Calculations on hexagonal NbSTe [P-6m2, no. 187] (at the lattice parameters of ReSTe) with r²SCAN+D3(BJ) yield a density of states within about 0.2 eV of the Fermi energy of 1.130 states/eV per atom.
With GGA-PBE, we obtain for hexagonal Re3LaSi2 [P6/mmm, no. 191] (+3% biaxial strain in (0001), no Poisson relaxation) (remark: doubtful: the k-mesh, or the interpolation on it, may be too coarse) a density of states within about 0.2 eV of the Fermi energy of 0.830 states/eV per atom.
With GGA-PBE, we obtain for Mn3Ga [P21/m] (remark: doubtful: the run may have ended in a false, metastable or unconverged electronic or spin state) a density of states within about 0.2 eV of the Fermi energy of 0.821 states/eV per atom and a maximum spin magnetic moment on a single atom of 2.661 Bohr magnetons. As measured, Mn3Ga (I4/mmm) has an ordered moment of 2 μB (powder, for Mn, neutron diffraction).
Calculations on monoclinic Bi2Ga2CaBa [P2/m, no. 10] with GGA-PBEsol yield a density of states within about 0.2 eV of the Fermi energy of 0.358 states/eV per atom.
With LAK, we obtain for orthorhombic Ta2ZrSi6 [C222, no. 21] (under biaxial strain of -2.4% in the (010) plane) a density of states within about 0.2 eV of the Fermi energy of 0.192 states/eV per atom.
With GGA-PBEsol, we obtain for Si2GeSn [P-6m2] a density of states within about 0.2 eV of the Fermi energy of 0.136 states/eV per atom.
With GFN1-xTB (tight binding), we obtain for trigonal TiWS2Se2 [P3m1, no. 156] (remark: doubtful: it relaxed to a cell whose proportions differ from the given one's by over 8%) a density of states within about 0.2 eV of the Fermi energy of 0.699 states/eV per atom, a VRH shear modulus G of 20.49 GPa, an E_VRH of 54.77 GPa, an elastic constant C11 of 147.3 GPa, an elastic constant C12 of 38.05 GPa and an elastic constant C13 of 17.09 GPa.
With r²SCAN, we obtain for NbMoRhCo [Pmmm] (at 7.5 GPa) a density of states within about 0.2 eV of the Fermi energy of 0.795 states/eV per atom and a mean Fermi speed of 5.316 10⁵ m/s.
Calculations on PtNiGeSi [Pmn21] (+2.4% biaxial strain in the (100) plane) with PW91 (remark: doubtful: the k-mesh, or the interpolation on it, may be too coarse) yield a density of states within about 0.2 eV of the Fermi energy of 0.327 states/eV per atom.
Calculations on tetragonal ZnGeSn2N4 [I-4, no. 82] (under biaxial strain of -2.4% in the (001) plane) with TPSS yield a density of states within about 0.2 eV of the Fermi energy of 0.221 states/eV per atom.
Calculations on rhombohedral Ga2Li2Se3Te [R3m, no. 160] with optB88-vdW yield a density of states within about 0.2 eV of the Fermi energy of 0.513 states/eV per atom.
With r²SCAN, we obtain for rhombohedral MoZrN2 [R-3m, no. 166] a density of states within about 0.2 eV of the Fermi energy of 0.497 states/eV per atom and a mean Fermi speed of 4.919 10⁵ m/s.
Calculations on orthorhombic ZnAuSc2Ge2 [Pmm2, no. 25] with GGA-PBE yield a density of states within about 0.2 eV of the Fermi energy of 0.443 states/eV per atom.
With GGA-PBEsol, we obtain for trigonal NiCo2Nb3Si3 [P3m1, no. 156] (at the lattice parameters of V3Co2NiSi3) a density of states within about 0.2 eV of the Fermi energy of 0.508 states/eV per atom.
With DFT-LDA, we obtain for hexagonal Zn2Na [P6/mmm, no. 191] (at p = 4 GPa) a density of states within about 0.2 eV of the Fermi energy of 0.289 states/eV per atom.
With r²SCAN, we obtain for hexagonal NiMo [P-6m2, no. 187] a density of states within about 0.2 eV of the Fermi energy of 0.931 states/eV per atom and a mean Fermi speed of 4.538 10⁵ m/s.
Calculations on Ni2Au2In3Sn3 [P3m1] (+1.6% biaxial strain in the (10-10) plane) with rSCAN yield a density of states within about 0.2 eV of the Fermi energy of 0.316 states/eV per atom.
Calculations on B2 MgAg [Pm-3m] (-0.75% biaxial strain in the (111) plane) with GGA-PBEsol yield a density of states within about 0.2 eV of the Fermi energy of 0.284 states/eV per atom, a mean Fermi speed of 12.89 10⁵ m/s, a strain energy per atom of 1.164 meV atom⁻¹ and a mean biaxial stress (tension positive) of -1.364 GPa.
With DFT-LDA, we obtain for β-manganese(IV) oxide (+2.25% strain applied along the [110] axis) a density of states within about 0.2 eV of the Fermi energy of 0.374 states/eV per atom and a maximum spin magnetic moment on a single atom of 2.261 Bohr magnetons. As measured, unstrained MnO2 (P42/mnm) has an ordered moment of 2.34 μB (for Mn).
With TPSS, we obtain for trigonal Sn3SiC2 [P3m1, no. 156] a density of states within about 0.2 eV of the Fermi energy of 0.280 states/eV per atom.
Calculations on monoclinic Pd3PtGe4 [Pm, no. 6] (under biaxial strain of -3% in the (001) plane) with GGA-PBEsol yield a density of states within about 0.2 eV of the Fermi energy of 0.321 states/eV per atom, a strain energy per atom of 17.58 meV atom⁻¹ and a mean biaxial stress (tension positive) of -5.994 GPa.
With GGA-PBE, we obtain for cubic GePb7 [P-43m, no. 215] a density of states within about 0.2 eV of the Fermi energy of 0.299 states/eV per atom.
Calculations on tetragonal In2CaSi2 [P4mm, no. 99] with PBE+D4 yield a density of states within about 0.2 eV of the Fermi energy of 0.170 states/eV per atom.
With LAK, we obtain for hexagonal Hg2AsF [P-6m2, no. 187] (under biaxial strain of -1.5% in the (0001) plane) a density of states within about 0.2 eV of the Fermi energy of 0.243 states/eV per atom and a mean Fermi speed of 6.579 10⁵ m/s.
With GGA-PBE, we obtain for rhombohedral GeSb2SeTe3 [R3m, no. 160] (+1.6% biaxial strain in (0001), no Poisson relaxation) (remark: doubtful) a density of states within about 0.2 eV of the Fermi energy of 0.251 states/eV per atom.
Calculations on rhombohedral CoFe2 [R32, no. 155] (under biaxial strain of -1.5% in the (0001) plane) with SCAN yield a density of states within about 0.2 eV of the Fermi energy of 1.305 states/eV per atom.
With GGA-PBE, we obtain for tetragonal NbRuSr2O6 [I4/m, no. 87] a density of states within about 0.2 eV of the Fermi energy of 0.338 states/eV per atom, a spin polarization near the Fermi level of -85.89 % and a maximum spin magnetic moment on a single atom of 0.767 Bohr magnetons.
Calculations on orthorhombic Ta2AsP [Imm2, no. 44] (-3% biaxial strain in (001), no Poisson relaxation) with PBE+SOC yield a density of states within about 0.2 eV of the Fermi energy of 0.114 states/eV per atom.
Calculations on monoclinic Ni2PtIrSi4 [Pm, no. 6] with DFT-LDA yield a density of states within about 0.2 eV of the Fermi energy of 0.276 states/eV per atom.
With PBE+D3(BJ), we obtain for AgGaSSe [P3m1] (on the lattice of InGaSSe) a density of states within about 0.2 eV of the Fermi energy of 0.392 states/eV per atom.
Calculations on cubic Tl3Y [Pm-3m, no. 221] (at the lattice parameters of YIn3) with GGA-PBEsol yield a density of states within about 0.2 eV of the Fermi energy of 0.422 states/eV per atom, a Drude ħω_p (rms average over x, y and z) of 6.646 eV and a (ρλ)_avg over directions of 11.06 10⁻¹⁶ Ω m².
Calculations on hexagonal Hf5Li [P-62m, no. 189] with GGA-PBEsol yield a density of states within about 0.2 eV of the Fermi energy of 1.119 states/eV per atom.